{"compound": "BaGa2H2", "space_group": "P-3m1", "experiment": "volume = 17.40 Å³/atom (diffraction)", "method": "PET-OMat-S (machine-learned potential)", "cell volume per atom [Å3/atom]": 17.9}
{"compound": "ordered W₀.₅Mo₀.₅", "space_group": "#65", "method": "PBEsol", "cell volume per atom [Å3/atom]": 15.5}
{"compound": "TaCo", "space_group": "#187", "method": "WC", "D(E) averaged from about 0.2 eV below to about 0.2 eV above EF [states/eV per atom]": 1.437, "mean Fermi velocity ⟨vF⟩ [10⁵ m/s]": 2.794, "spin polarization P close to the Fermi level [%]": -15.54, "largest atomic spin magnetic moment [μ_B]": 0.673}
{"compound": "HfTa₂CN₂", "space_group": "#156", "method": "r2SCAN", "D(E) averaged from about 0.2 eV below to about 0.2 eV above EF [states/eV per atom]": 0.363}
{"compound": "HgMn3Te4", "space_group": "P-3m1", "system": "spins alternating (10-10) planes", "method": "PBE", "D(E) averaged from about 0.4 eV below to about 0.4 eV above EF [states/eV per atom]": 0.639, "largest atomic spin magnetic moment [μ_B]": 3.517, "energy referenced to the solution from a ferromagnetic initial guess [meV per Mn atom]": 32.31}
{"compound": "Mg₃Hf₂O₇", "space_group": "#36", "system": "+3% biaxial strain in the (001) plane", "method": "r2SCAN", "average electron effective mass [m₀]": 0.43}
{"compound": "ordered Cd₀.₅Hg₀.₅Te", "space_group": "#156", "system": "+2% biaxial strain in the (0001) plane, other dimensions held", "method": "HSE06", "theoretical energy gap [eV]": 0.28}
{"compound": "Ta2O5", "space_group": "Pmmn", "system": "-1.5% biaxial strain in the (001) plane", "experiment": "unstrained Ta2O5 (phase not stated): band gap = 3.9 eV", "method": "r2SCAN", "theoretical energy gap [eV]": 2.94}
{"compound": "Ba2AgAuSb2", "space_group": "P-6m2", "method": "MACE-MPA-0 (machine-learned potential)", "Voigt–Reuss–Hill shear modulus [GPa]": 25.00, "VRH Young's modulus [GPa]": 61.93, "elastic constant C11 [GPa]": 84.69, "elastic constant C12 [GPa]": 28.22, "elastic constant C13 [GPa]": 22.35, "elastic constant C33 [GPa]": 51.70}
{"compound": "Al2PAs", "space_group": "Cc", "method": "PET-OMAD-S (machine-learned potential)", "ΔEf [eV atom⁻¹]": -0.50}
{"compound": "Si₂GeO₆", "space_group": "#21", "system": "+2.4% biaxial strain in the (100) plane, other dimensions held", "method": "HSE06@PBE", "theoretical minimum direct energy gap [eV]": 6.028}
{"compound": "PbSi₂N₄", "space_group": "#122", "method": "GFN1-xTB (tight binding)", "average electron effective mass [m₀]": 0.56}
{"compound": "Ge₂Sc₂SeTe₄", "space_group": "#8", "method": "r2SCAN", "cell volume per atom [Å3/atom]": 28.5}
{"compound": "TlO₄Cl", "space_group": "#216", "method": "revPBE", "remark": "doubtful", "hole conductivity effective mass (directional harmonic mean) [m₀]": 3.538}
{"compound": "CuPt-ordered InGaP2", "space_group": "R3m", "experiment": "band gap = 1.85 eV (CuPt-ordered, 298 K, ordered alloy, smallest gap observed)", "method": "HSEsol", "theoretical energy gap [eV]": 1.50}
{"compound": "NaYO₂", "space_group": "#166", "method": "r2SCAN", "remark": "doubtful: it includes the strain energy of another functional's geometry", "ΔEf [eV atom⁻¹]": -3.10}
{"compound": "TiVZn₆", "space_group": "#123", "system": "+1.5% uniaxial strain along [110], other dimensions held", "method": "PBE", "D(E) averaged from about 0.2 eV below to about 0.2 eV above EF [states/eV per atom]": 0.680, "strain energy per atom [meV atom⁻¹]": 1.914, "uniaxial stress (+ tensile, − compressive) [GPa]": 2.734}
{"compound": "PbBe₃O₄", "space_group": "#190", "method": "MACE-MPA-0 (machine-learned potential)", "elastic constant C44 [GPa]": 42.75, "VRH Poisson's ratio": 0.295, "speed of sound (longitudinal, polycrystalline) [km/s]": 6.070, "transverse wave speed cT in a polycrystalline solid [km/s]": 3.274, "Debye temperature from elastic constants [K]": 493.4}
{"compound": "TiSiO4", "space_group": "Cmmm", "system": "-1.5% biaxial strain in the (010) plane", "method": "PBEsol", "maximum distance from Ti to its first-shell neighbors [Å]": 1.995, "perpendicular strain ε⊥ along the (010) normal [%]": 0.304}
{"compound": "V₄Co₄N", "space_group": "#44", "system": "-3% uniaxial strain along [010]", "method": "PET-OMat-S (machine-learned potential)", "strain energy per atom [meV atom⁻¹]": 5.093, "uniaxial stress (+ tensile, − compressive) [GPa]": -5.291}
{"compound": "Nb2WMoSe8", "space_group": "Imm2", "method": "r2SCAN+rVV10", "ΔEf [eV atom⁻¹]": -0.82}
{"compound": "MgZn5O6", "space_group": "P-4m2", "system": "+1.5% uniaxial strain along [100], other dimensions held", "method": "PBE", "strain energy per atom [meV atom⁻¹]": 1.648, "uniaxial stress (+ tensile, − compressive) [GPa]": 3.076}
{"compound": "Ni₂Si", "space_group": "#225", "experiment": "Ni2Si (P63/mmc): volume = 10.22 Å³/atom (diffraction)", "method": "PBE", "cell volume per atom [Å3/atom]": 12.5}
{"compound": "WC-type HfS", "method": "LDA", "lowest q = 0 optical phonon frequency ν_opt (minus sign if imaginary) [cm^-1]": 320.6}